DFT results

According to LDA, the (0 1 0) surface of B33 NiZr (Cmcm, no. 63) (15.0 Å thick layer) has a density of states within about 0.2 eV of the Fermi level of 0.913 states/eV per atom.
According to PBE+D3(BJ), a two-dimensional (2D) nanosheet of VS2 (P63/mmc, no. 194) (layer number N = 1) has a formation energy of -0.9 eV per atom.
At the LAK level, a neutral O interstitial in ZrTaC2 (P4/mmm) (32-atom cell, from the pure elements) (remark: doubtful: it includes the strain energy of another functional's geometry) shows a formation energy of 1.7 eV.
At the revPBE level, the (0 1 0) surface of ferroelectric orthorhombic ZrO2 (15.3 Å thick layer) shows a computed smallest direct gap of 3.433 eV. In the lab, bulk ZrO2 (monoclinic, P21/c) shows a smallest direct gap of 5.3 eV (electron energy loss spectroscopy).
According to PBE, SnTiHf2Pb4O12 (I4mm, no. 107) has an electron effective mass of 0.31 electron masses.
At the PBE level, SnZn2SiN4 (Pc, no. 7) shows an electron effective mass of 0.19 electron masses.
At the Stillinger-Weber (force field) level, ZnCd3Te2S2 (Cmm2, no. 35) shows a shear modulus (Hill average) of 27.82 GPa, a Young's modulus (Hill average) of 71.77 GPa, a highest zone-centre vibration of the computed cell of 393.2 cm⁻¹, an energy of mixing from Cd3ZnTe4 and Cd3ZnS4 in the P-43m structure of 36.31 meV/atom, a Poisson's ratio (Hill average) of 0.290 and a longitudinal speed of sound in a polycrystal of 4.173 km/s.
At the PBEsol+D3 level, ZnHg3Cd2Se6 (Cm, no. 8) (remark: doubtful: it includes the strain energy of another functional's geometry) shows a formation energy of -0.4 eV per atom.
At the LDA level, MoWN2 (P3m1, no. 156) shows an elastic constant C33 of 840.5 GPa and an elastic constant C44 of 250.1 GPa.
According to EAM (force field), the (0 1 0) surface of Al5Cu2 (P-1, no. 2) (5.7 Å thick layer) (remark: doubtful) has a surface energy of 1.3 J/m².
According to r2SCAN+D3(BJ), Bi4Sb4Te11Se (Pm, no. 6) (remark: doubtful: it includes the strain energy of another functional's geometry) has an energy of mixing from BiSbTe3 and BiSbSe3 in the C2/m structure of 8.062 meV/atom.
At the Stillinger-Weber (force field) level, Cd4SSeTe2 (R3m, no. 160) (remark: without LO-TO splitting) shows a highest zone-center phonon of 343 cm⁻¹.
According to PBEsol, Mg3ZnCd2S3Se3 (P31m) has a volume of 24 Å³ per atom.
According to MACE-MPA-0 (machine-learned potential), a tin dopant on an antimony site in half-Heusler CoNbSb (substituted fraction x = 1/8) has a substitution energy of -0.2 eV.
According to r²SCAN, a neutral missing phosphorus atom (site 2 of 2) in In5P3As2 (Cm, no. 8) (supercell size: 30 atoms) has a mean outward shift of the defect site's first shell of neighbours of -0.247 Å and a largest shift of a host atom of 0.345 Å.
According to Vashishta (force field), SiO2 (Cc, no. 9) has a volume of 14 Å³ per atom. In experiments on it, the volume is 14.65 Å³/atom (diffraction).
According to PBEsol, the (0 1 0) surface of Ti2N2O (Cmc21, no. 36) (9.0 Å thick layer) has a computed smallest direct gap of 2.126 eV.
According to PBE, MoZrTe8 (P422, no. 89) has a lowest optical phonon at the zone centre (negative if imaginary) of 57.69 cm⁻¹.
According to PBEsol, NaInS2 (R-3m) has a lattice constant a of 3.800 Å, a lattice constant c of 19.89 Å, a density of 4.044 g/cm³, a mean distance to the nearest neighbour of 2.694 Å and a mean distance from In to its 6 nearest neighbours of 2.634 Å. In the lab, NaInS2 (R-3m) shows a = 3.803, c = 19.89 Å (α-NaFeO2 type, X-ray diffraction).
According to AM05, the (0 1 0) surface of NbTaO5 (Cm, no. 8) (3.8 Å thick layer) has an electron affinity of 3.8 eV.
According to PBE, the (1 1 0) surface of TiHfSi4 (F222, no. 22) (6.3 Å thick layer) (remark: doubtful: it includes the strain energy of another functional's geometry) has a surface energy of 2.1 J/m².
At the revPBE level, Mg2SiGeO6 (Cm) (remark: doubtful: it includes the strain energy of another functional's geometry) shows an energy of mixing from MgSiO3 and MgGeO3 in the C2/m structure of 15.29 meV/atom.
According to LDA, Pd3P2S8 (P-3m1, no. 164) has a formation energy of -0.4 eV per atom.
According to BLYP, the (0 1 0) surface of HfTi2CN2 (Imm2, no. 44) (8.7 Å thick layer) has a work function of 2.5 eV.
According to LDA, Au5CuNi2 (P2/m, no. 10) has an energy of mixing from NiCu3 and NiAu3 in the R-3m structure of 19.96 meV/atom.
At the PBEsol level, a bismuth dopant on a titanium site in TiZr2HfO8 (Pm, no. 6) (substituted fraction x = 1/4) (remark: doubtful: it includes the strain energy of another functional's geometry) shows a substitution energy of 6.7 eV.
According to r2SCAN+rVV10, a sheet of CdCl2-type CoCl2 (R-3m) (5 layers) has a largest spin moment on one atom of 2.603 μB.
According to PET-OMat-S (machine-learned potential), MoFeSi2 (P21, no. 4) (remark: without LO-TO splitting) has a highest zone-center phonon of 439 cm⁻¹.
At the HSE06@PBE level, a neutral germanium-on-silicon antisite defect (site 1 of 3) in Ge3Si3N8 (Pm, no. 6) (supercell size: 28 atoms) shows a computed widest gap near the Fermi level of 4.800 eV and a computed gap between filled and empty levels of 4.800 eV.
According to SevenNet-0 (machine-learned potential), the (11-20) surface of HgCdSTe (R3m, no. 160) (4.4 Å thick layer) has a surface energy of 0.1 J/m².
According to PBEsol, the (0 1 0) surface of Al2PAs (Cm, no. 8) (7.9 Å thick layer) has an ionization energy of 5.6 eV.
According to PBEsol, a platinum dopant on a silver site (site 2 of 4) in AlAgTe2 (Pm, no. 6) (substituted fraction x = 1/8) has a density of states within about 0.4 eV of the Fermi level of 0.450 states/eV per atom.